Computed values

monoclinic B2 Fe1 O6 Sr2 (C2/m) by r²SCAN+U and HSE06 (remark: has imaginary modes) → high-frequency relative permittivity 3.13, refractive index n 1.77, linear birefringence 0.089, below-gap reflectance 0.077, optical polarizability 12.7 Å³ per formula unit, highest LO frequency of the IR-active modes 1394 cm⁻¹
monoclinic Zn(NO3)2·2H2O (P21/c) by HSE06 → high-frequency relative permittivity 2.47, refractive index n 1.57, linear birefringence 0.161, below-gap reflectance 0.050, optical polarizability 10.9 Å³ per formula unit
arsenopyrite-type RuSbTe by HSE06 → high-frequency relative permittivity 18.0, refractive index n 4.24, linear birefringence 0.095, below-gap reflectance 0.383, optical polarizability 13.6 Å³ per formula unit
monoclinic Ca1 F6 Nb1 (C2/m) by HSE06 → high-frequency relative permittivity 1.92, refractive index n 1.38, linear birefringence 0.009, below-gap reflectance 0.026, optical polarizability 8.45 Å³ per formula unit
clinopyroxene MgGeO3 (C2/c) by r2SCAN → high-frequency relative permittivity 3.17, ionic contribution to the dielectric constant 4.88, refractive index n 1.78, linear birefringence 0.034, below-gap reflectance 0.079, optical polarizability 5.44 Å³ per formula unit [experimental value: MgGeO3 (phase not stated): refractive index = 1.759 (at 589 nm, greatest principal value)]
monoclinic Li10 O10 Pb1 Si2 (C2/m) by HSE06 → high-frequency relative permittivity 2.98, refractive index n 1.73, linear birefringence 0.057, below-gap reflectance 0.071, optical polarizability 21.5 Å³ per formula unit
rhombohedral Ca3 Mg1 Mn1 O6 (R-3c) by HSE06 → high-frequency relative permittivity 3.98, refractive index n 1.99, linear birefringence 0.037, below-gap reflectance 0.110, optical polarizability 15.1 Å³ per formula unit
orthorhombic In1 N1 O1 Zn1 (Pmc21) by r2SCAN → high-frequency relative permittivity 6.95, ionic contribution to the dielectric constant 6.23, refractive index n 2.64, linear birefringence 0.133, below-gap reflectance 0.202, optical polarizability 8.77 Å³ per formula unit
rhombohedral GaTe (gallium telluride) (R3m) by r²SCAN and r²SCAN+rVV10 → high-frequency relative permittivity 8.56, ionic contribution to the dielectric constant 1.68, refractive index n 2.93, linear birefringence 0.400, below-gap reflectance 0.241, optical polarizability 10.4 Å³ per formula unit [experimental value: GaTe (C2/m): electronic permittivity = 6.2]
tetragonal Br5 Cs3 Zn1 (I4/mcm) by HSE06 → high-frequency relative permittivity 2.84, refractive index n 1.68, linear birefringence 0.004, below-gap reflectance 0.065, optical polarizability 30.7 Å³ per formula unit [experimental value: refractive index = 1.686 (at 589 nm, greatest principal value)]
orthorhombic Mg1 Se2 Zn1 (Pmn21) by HSE06 → high-frequency relative permittivity 5.04, refractive index n 2.24, linear birefringence 0.037, below-gap reflectance 0.147, optical polarizability 13.3 Å³ per formula unit
orthorhombic Cs1 Gd1 Mn1 Se3 (Cmcm) by HSE06 → high-frequency relative permittivity 4.92, refractive index n 2.22, linear birefringence 0.320, below-gap reflectance 0.143, optical polarizability 24.9 Å³ per formula unit
Hf(H2PO4)(PO4)·2H2O (P21) by r²SCAN and r²SCAN+rVV10 → high-frequency relative permittivity 2.46, ionic contribution to the dielectric constant 4.36, refractive index n 1.57, linear birefringence 0.052, below-gap reflectance 0.049, optical polarizability 16.5 Å³ per formula unit
cubic Ge2 In6 O9 Pt1 (Fm-3m) by r2SCAN → high-frequency relative permittivity 6.35, ionic contribution to the dielectric constant 12.0, refractive index n 2.52, linear birefringence 0.000, below-gap reflectance 0.186, optical polarizability 39.4 Å³ per formula unit
cubic Ir1 P1 Te1 (P213) by HSE06 → high-frequency relative permittivity 14.8, refractive index n 3.85, linear birefringence 0.000, below-gap reflectance 0.345, optical polarizability 10.9 Å³ per formula unit
chalcopyrite ZnGeP2 (I-42d) by r2SCAN → high-frequency relative permittivity 10.6, ionic contribution to the dielectric constant 1.63, refractive index n 3.25, linear birefringence 0.040, below-gap reflectance 0.280, optical polarizability 14.5 Å³ per formula unit [experimental value: electronic permittivity = 10.07 (chalcopyrite), refractive index = 3.09 (chalcopyrite), size of the birefringence = 0.0397 (single crystal, long-infrared value)]
NaZnAs (P4/nmm) by HSE06 → high-frequency relative permittivity 8.93, refractive index n 2.99, linear birefringence 0.493, below-gap reflectance 0.249, optical polarizability 10.5 Å³ per formula unit
tetragonal As2 Mg4 O1 (I4/mmm) by r2SCAN → high-frequency relative permittivity 7.84, ionic contribution to the dielectric constant 19.7, refractive index n 2.80, linear birefringence 0.011, below-gap reflectance 0.224, optical polarizability 19.1 Å³ per formula unit
trigonal selenium by HSE06 → high-frequency relative permittivity 9.25, refractive index n 3.04, linear birefringence 0.740, below-gap reflectance 0.255, optical polarizability 4.70 Å³ per formula unit [experimental value: electronic permittivity = 8 (in the basal plane, 298 K, crystalline), refractive index = 2.98 (at 488 nm, in the basal plane), size of the birefringence = 1.04 (trigonal)]
monoclinic Cl7 Cs1 Ti2 (P2/c) by HSE06 → high-frequency relative permittivity 3.24, refractive index n 1.80, linear birefringence 0.074, below-gap reflectance 0.082, optical polarizability 26.4 Å³ per formula unit
orthorhombic Bi1 Cu1 S3 Sr1 (Pnma) by r2SCAN → high-frequency relative permittivity 8.42, ionic contribution to the dielectric constant 30.8, refractive index n 2.90, linear birefringence 0.085, below-gap reflectance 0.238, optical polarizability 22.9 Å³ per formula unit
orthorhombic F2 Fe3 O2 (Pmma) by r²SCAN+U and HSE06 (remark: has imaginary modes) → high-frequency relative permittivity 3.47, refractive index n 1.86, linear birefringence 0.108, below-gap reflectance 0.091, optical polarizability 9.05 Å³ per formula unit, highest LO frequency of the IR-active modes 647 cm⁻¹
NaOsO3 (Pnma) by HSE06 → high-frequency relative permittivity 9.20, refractive index n 3.03, linear birefringence 0.051, below-gap reflectance 0.254, optical polarizability 9.44 Å³ per formula unit
orthorhombic CsBePO4 (cesium beryllium phosphate) (Pnma) by r2SCAN (remark: has imaginary modes) → high-frequency relative permittivity 2.60, refractive index n 1.61, linear birefringence 0.004, below-gap reflectance 0.055, optical polarizability 8.26 Å³ per formula unit, highest LO frequency of the IR-active modes 1241 cm⁻¹